Simulation summary

rock-salt sodium hydride, uniaxial ε_[001] = +2.4%, ε_⊥ = 0 by PBE+D3(BJ) => calculated band gap 3.82 eV
cubic SrF2 in Fm-3m, -1.6% biaxial strain in the (110) plane by DFT (PBE) => calculated band gap 7.08 eV
SrLa₂SnO₆ in P2₁/c, monoclinic by DFT (PBE) => calculated band gap 1.93 eV
V₂O₅ (divanadium pentoxide) in C2/c, monoclinic, lattice parameters set to Ta₂O₅ values by DFT (r2SCAN) => calculated band gap 1.53 eV; vs lab value: unstrained V2O5 (orthorhombic Pmmn): optical gap = 2.08 eV (powder, 300 K, UV-vis diffuse reflectance)
SnGeSiN₄ in Pm, monoclinic, +2% biaxial strain parallel to (001) by DFT (PBE) => calculated band gap 1.37 eV
K₂TiMoO₆ in P4/mmm, tetragonal, at a pressure of 10 GPa by DFT (PBEsol) => calculated band gap 0.00 eV
CsNaCl₂ in R-3m, rhombohedral, (0001) in-plane biaxial strain of +3%, no out-of-plane cell relaxation by HSE06@PBE => calculated band gap 5.71 eV
rutile titanium(IV) oxide in P4₂/mnm, tetragonal by DFT (r2SCAN) => calculated band gap 2.20 eV; vs lab value: band gap = 3.0 eV (rutile, bulk)
3R-CuRhO₂, +1.6% [1-100] uniaxial strain by DFT (PBEsol) => calculated band gap 0.58 eV; vs lab value: CuRhO2 (R-3m): optical gap = 1.9 eV (roughly, at an unstated temperature, by diffuse reflectance, on a powder)
InGaAlP3 in P3m1 by HSE03 => calculated band gap 1.82 eV
MgZnO₂ in C2/m, monoclinic, -1.5% biaxial strain parallel to (001) by DFT (r2SCAN) => calculated band gap 3.00 eV; vs lab value: MgZnO2 (alloy, P63mc): band gap = 4.5 eV (film)
SnGe₂N₄ in R3m, rhombohedral, (0001) in-plane biaxial strain of +2.4%, no out-of-plane cell relaxation by DFT-LDA => calculated band gap 0.38 eV